Simulation summary

Within GGA-PBE, ZrCu (Pm-3m) (+3% biaxial strain in (111), no Poisson relaxation) is found to have an average band velocity magnitude at EF of 2.920 10⁵ m/s, a spin polarisation of the electronic states near the Fermi level of -11.05 %, a largest single-site spin moment (m_max) of 0.228 μB, a strain energy of 22.64 meV/atom and an average in-plane stress (tensile positive) of 6.830 GPa.

SnCd2Se2Te (Imm2) was studied in GGA-PBEsol, where its density of states within about 0.2 eV of the Fermi energy equals 0.224 states/eV per atom.

Measurements on SnCoLi2S4 (Pc) find a volume of 21.15 Å³/atom (296 K, diffraction). Within MACE-MPA-0 (machine-learned potential), SnCoLi2S4 (Fmm2) is found to have a V/N of 21.1 A^3/atom.

MnLi2N2O8 (P4bm) was studied in PBE+U, where its net spin moment equals 0.23 μB/atom.

Within MACE-MPA-0 (machine-learned potential), Be3InPSb2 (P-6m2) (remark: without LO-TO splitting) is found to have an ω_max(Γ) of 495 cm-1.

Within GGA-PBEsol, GeScGaSe4 (I-4m2) is found to have a mass per unit volume of 5.423 g/cc, a ⟨dNN⟩ of 2.656 angstrom, a lattice parameter along the a axis of 5.374 angstrom, a unit-cell parameter c of 10.67 angstrom and a ⟨d⟩ from the Ga site to its 6 NNs of 2.666 angstrom.

Within LDA (VWN), Ta4ZrC5 (R-3m) (-3% isotropic strain within the (0001) plane) is found to have a density of states within about 0.2 eV of the Fermi energy of 0.281 states/eV per atom.

ordered Cd0.5Hg0.5S (R3m) (using the MgHgS2 cell parameters) was studied in PBE0@PBE, where its computed band gap equals 1.79 eV.